PBE predicts that V2RuFe (P4/mmm, tetragonal) has a computed band gap of 0.00 eV.

PBEsol gives Al_Si (site 3 of 3) in Ge5Si3 (Cm, monoclinic) (1 in 12) a lattice constant a of 13.14 Å, a lattice constant b of 3.956 Å, a lattice constant c of 6.859 Å, a mean distance from the doped site to its 4 nearest neighbours of 2.460 Å and a change in volume per atom of 0.672 %.

PBEsol predicts that PbSi11 (P3m1, trigonal) has a density of states within about 0.4 eV of the Fermi level of 0.109 states/eV per atom.

r2SCAN predicts that neutral V_S (site 2 of 2) in Cu3TeS3Cl (Cm, monoclinic) (under +0.5% of biaxial strain in the (11-20) plane, 32-atom cell) has a computed widest gap near the Fermi level of 0.895 eV and a computed gap between filled and empty levels of 0.895 eV.

HSE06@PBE gives a two-dimensional (2D) nanosheet of BiSbI6 (R3, rhombohedral) (1 layer) a computed band gap of 2.92 eV.

PBEsol gives AuAgI2(11-20) (R3m, rhombohedral) (9.1 Å film) (remark: doubtful: the cells may differ in a second way, such as a distortion that only some of them made, so their differences needn't come from the stated change) an electron affinity of 3.85 eV.

PW91 gives C40 NbGe2 a density of states within about 0.4 eV of the Fermi level of 0.366 states/eV per atom.

PBE gives neutral V_Al in LaYAl2O6 (R32, rhombohedral) (40-atom cell) a net spin moment of the cell of 3 μB and a largest spin moment on one atom of 0.398 μB.

r2SCAN gives wurtzite InN (P63mc, hexagonal) a volume of 15.6 Å³ per atom. Experimentally, it has a volume of 15.39 Å³/atom (diffraction).

PBEsol gives WGeSi (Cmmm) (remark: doubtful: it includes the strain energy of another functional's geometry) a formation energy of -0.21 eV per atom.

PET-MAD-S 1.6 (machine-learned potential) predicts that CsKPt4Se6 (R3m, rhombohedral) has a bulk modulus of 25 GPa.

PBE+D3(BJ) gives a two-dimensional (2D) nanosheet of Mo2SSe3 (P21/m, monoclinic) (2 layers) a hole mass (harmonic mean over directions) of 1.341 m_e.

PBE+D3(BJ) predicts that MgZn3S4(100) (Pmn21, orthorhombic) (7.7 Å film) has an ionization energy of 6.10 eV.

PBEsol predicts that HfZrGe2O8 (Pm, monoclinic) has a hole mass (harmonic mean over directions) of 3.506 m_e and an energy of mixing from HfGeO4 and ZrGeO4 in the Pmn21 structure of 0.093 meV/atom.

LDA predicts that CSi3(11-20) (P3m1, trigonal) (10.1 Å film) has a work function of 4.81 eV.

PBEsol predicts that a sheet of TaZrS4 (P2/m) (4 layers) has a work function of 5.37 eV.

LDA gives Y2Ni2SiTe(11-20) (R3m, rhombohedral) (4.3 Å film) a surface energy of 1.38 J/m².

HSEsol predicts that a two-dimensional (2D) nanosheet of MgAl2H8 (P-3m1, trigonal) (1 layer) has an ionization energy of 8.67 eV.

PBE gives GeS2 (P3221, trigonal) a volume of 24.3 Å³ per atom. Experimentally, GeS2 (I-42d) has a volume of 22.88 Å³/atom (diffraction).

PBE+D3(BJ) gives a two-dimensional (2D) nanosheet of HfSeTe (P3m1, trigonal) (1 layer) a mean distance to the nearest neighbour of 2.741 Å, a height between the outermost atoms of 3.364 Å and a lattice constant a of 3.823 Å.

PBE predicts that a thin film exposing the (001) face of NbC (about 11 Å thick, with Mo for the outermost Nb) has a mean distance to the nearest neighbour of 2.164 Å, a height between the outermost atoms of 9.049 Å and a distance from a replaced site to the nearest atom of the rest of the film of 2.044 Å.

PBE gives L10 CoPt (P4/mmm) a volume of 13.5 Å³ per atom. In the lab, it shows a volume of 13.34 Å³/atom (diffraction).

SevenNet-l3i5 (machine-learned potential) gives the (001) surface of Pt2Mo-type MoNi2 (Immm) (3.8 Å film) a surface energy of 2.64 J/m².

PBE predicts that Nb_W in WMoO6 (P4mm, tetragonal) (1 in 4) (remark: doubtful) has a net spin moment of the cell of 0.036 μB and a largest spin moment on one atom of 0.003 μB.